Calculated properties

We ran r²SCAN+rVV10 on Pb₄Bi₄Se₅Te₅ (Pm, #6) (biaxial ε∥ = +2.4%, (001) plane) and found that its lattice constant a is 7.717 Å, its lattice constant b is 4.462 Å, its lattice constant c is 16.93 Å, its density is 7.683 g/cm³, its mean distance to the nearest neighbour is 3.038 Å and its shortest distance from Bi to its first shell of neighbours is 2.865 Å. Experiment gives unstrained Zr3GeO8 (I-42m) a = 5.005, c = 10.452 Å (diffraction). We ran HSE06 on Zr₃GeO₈ (I4̄2m, #121) (uniaxially strained by +1.6% along [001]) and found that its lattice constant a is 4.988 Å, its lattice constant c is 10.62 Å, its density is 5.961 g/cm³, its mean distance to the nearest neighbour is 1.941 Å, its shortest distance from Zr to its first shell of neighbours is 2.038 Å and its longest distance from Zr to its first shell of neighbours is 2.221 Å. We ran r2SCAN on InAl₂GaSb₃As (Pm, #6) (biaxial ε∥ = +1%, (001) plane) and found that its lattice constant a is 7.200 Å, its lattice constant b is 4.379 Å, its lattice constant c is 7.467 Å, its density is 4.787 g/cm³, its mean distance to the nearest neighbour is 2.616 Å and its shortest distance from Ga to its first shell of neighbours is 2.604 Å. When Ti8Co7Ir (I4/mmm) (at 8 GPa) is calculated with r2SCAN, the lattice constant a is 8.380 Å, the lattice constant c is 5.928 Å, the density is 7.879 g/cm³, the mean distance to the nearest neighbour is 2.543 Å, the shortest distance from Ti to its first shell of neighbours is 2.531 Å and the longest distance from Ti to its first shell of neighbours is 3.012 Å. When unstrained LuCoGa5 (HoCoGa5-type tetragonal, P4/mmm) is measured, a = 4.184, c = 6.718 Å (single crystal). We ran r2SCAN on LuCoGa5 (P4/mmm) (-1.6% uniaxial strain along [110]) and found that its lattice constant a is 4.125 Å, its lattice constant c is 6.694 Å, its density is 8.496 g/cm³, its mean distance to the nearest neighbour is 2.557 Å, its shortest distance from Ga to its first shell of neighbours is 2.426 Å and its longest distance from Ga to its first shell of neighbours is 2.948 Å. Experiment gives unstrained Ta3Au (A15, Pm-3n) a = 5.224 Å. When A15 Ta₃Au (biaxial ε∥ = -2%, (111) plane) is calculated with r2SCAN, the lattice constant a is 5.195 Å, the density is 17.55 g/cm³, the mean distance to the nearest neighbour is 2.670 Å, the shortest distance from Ta to its first shell of neighbours is 2.598 Å, the longest distance from Ta to its first shell of neighbours is 3.283 Å and the strain normal to the (111) plane is 2.754 %. In the lab, unstrained Pt7Cu (Fm-3m) shows a = 7.789 Å (diffraction). In the lab, unstrained Pt7Cu (kitagohaite, Ca7Ge type, Fm-3m) shows a density of 19.958 g/cm³ (calculated from X-ray cell). When Pt₇Cu (Fm3̄m, #225) (uniaxially strained by +1% along [111]) is calculated with r2SCAN, the lattice constant a is 7.822 Å, the density is 19.84 g/cm³, the mean distance to the nearest neighbour is 2.753 Å, the shortest distance from Pt to its first shell of neighbours is 2.753 Å, the longest distance from Pt to its first shell of neighbours is 2.778 Å and the mean transverse strain is -0.326 %. When BaAu2 (P6/mmm) is measured, a = 4.804, c = 4.119 Å (diffraction). When BaAu₂ (P6/mmm, #191) is calculated with r2SCAN, the lattice constant a is 4.834 Å, the lattice constant c is 4.209 Å, the density is 10.36 g/cm³ and the mean distance to the nearest neighbour is 3.026 Å.